First-principles data

According to GGA-PBEsol, yttrium niobate in P2/c has a lowest optical phonon at the zone centre (negative if imaginary) of 142.7 cm⁻¹. At the rVV10 level, a sheet of cadmium iodide in R3̄m (4 layers thick) shows a cleavage energy of 0.29 J/m2. According to GGA-PBEsol, the (110) surface of TiVMoCo in F-43m (10.5 Å film) has a density of states within about 0.2 eV of the Fermi level of 0.864 states/eV per atom. According to BEEF-vdW, a sheet of 2H-niobium ditelluride (2 layers thick) has a cleavage energy of 0.29 J/m2. At the PET-OMat-S (machine-learned potential) level, YGeS in I4/mmm shows a bulk modulus of 73 GPa. According to BLYP, Pb substituting for Al (4-fold site) in CaPtAl4 in P21/m (1 in 16) has a density of states within about 0.4 eV of the Fermi level of 0.318 states/eV per atom. At the GGA-PBEsol level, the (11-20) surface of PtAu3 in R-3m (7.1 Å film) (remark: doubtful) shows a density of states within about 0.2 eV of the Fermi level of 0.508 states/eV per atom. According to PBEsol+D3, a sheet of Te₂SeO₇ in Pmn2₁ (1 ML) has an electron affinity of 4.59 eV. At the optB88-vdW level, a (010) film of Y2ScRh3 (about 14 Å thick ({110} on the underlying cubic axes), with Co for the outermost Rh) (remark: doubtful) shows a density of states within about 0.2 eV of the Fermi level of 0.696 states/eV per atom. According to GGA-PBEsol, a (100) film of CsAgBr₂ (thickness ~10 Å, Cu replacing the outermost Ag atoms) has an ionization potential of 4.75 eV. According to GGA-PBEsol, a neutral Cr vacancy in SrCr2As2 in I4/mmm (25-atom cell, from the pure elements) (remark: not the ground state) has a formation energy of 0.23 eV. According to r2SCAN meta-GGA, Sr₂La₂MgIn₃ in R3m has a volume of 32.4 Å³/atom. According to OFR2, a sheet of indium monosulfide in R3̄m (4 layers thick) has a calculated smallest direct gap of 1.226 eV. When bulk InS (orthorhombic, Pnnm) is measured, the smallest direct gap is 2.58 eV (single crystal, 10 K, optical absorption). At the DFT-LDA level, the (100) surface plane of SrPdSi₃ in I4mm (10.7 Å thick film) (remark: doubtful: it includes the strain energy of another functional's geometry) shows a surface energy of 1.06 J/m2. At the AM05 level, ordered Ga₂GeSe₀.₅S₀.₅ in I4̄ shows a calculated band gap of 0.50 eV. At the DFT-LDA level, FeAl3Si2 in Pbcn shows a formation energy of -0.35 eV/atom. According to HSE06 hybrid DFT, a neutral H interstitial in SrPtGa6 in P4/mmm (32-atom cell) has a density of states within about 0.4 eV of the Fermi level of 0.233 states/eV per atom. According to r2SCAN meta-GGA, the (101̄0) surface plane of zinc telluride in P6₃mc (7.4 Å thick film) has an ionization potential of 5.41 eV. Experimentally, ZnTe (phase not stated) has an ionisation energy of 5.76 eV (photothreshold). According to GGA-PBEsol, a (110) film of lanthanum aluminum germanide (thickness ~8 Å, Ga replacing the outermost Al atoms) has a mean distance to the nearest neighbour of 2.676 Å, a height between the outermost atoms of 6.008 Å and a distance from a replaced site to the nearest atom of the rest of the film of 2.508 Å. At the MACE-MPA-0 (machine-learned potential) level, Ti4Mo4C3N5 in P3m1 shows a shear modulus (Hill average) of 134.3 GPa, a Young's modulus (Hill average) of 355.3 GPa, an elastic constant C11 of 518.1 GPa, an elastic constant C12 of 209.6 GPa, an elastic constant C13 of 241.1 GPa and an elastic constant C33 of 596.8 GPa. At the HSE06 hybrid DFT level, substitutional arsenic (As_Au) in gold in Im3̄m (1 out of 32) shows a substitution energy of 0.77 eV. At the HSE06 hybrid DFT level, a neutral zirconium-site vacancy (V_Zr) (next to 5 Ge, 6 Pd and 4 Zr) in ZrPdGe in P2₁/m (periodic cell with 36 atoms) (remark: doubtful: the average over energy may be far from the value at the Fermi level itself, and can even change the other way) shows a density of states within about 0.4 eV of the Fermi level of 0.263 states/eV per atom. According to GGA-PBEsol, the (110) surface of Ti4NiZn in P4/mmm (6.3 Å film) has a density of states within about 0.2 eV of the Fermi level of 1.161 states/eV per atom, a spin polarisation near the Fermi level of 11.39 % and a largest spin moment on one atom of 0.767 μB. At the PBEsol+DMFT level, a sheet of manganese disulfide in R3̄m (2 layers thick) shows a largest lasting moment of a d shell in the paramagnet of 2.948 μB and a largest instantaneous moment of a d shell of 3.214 μB.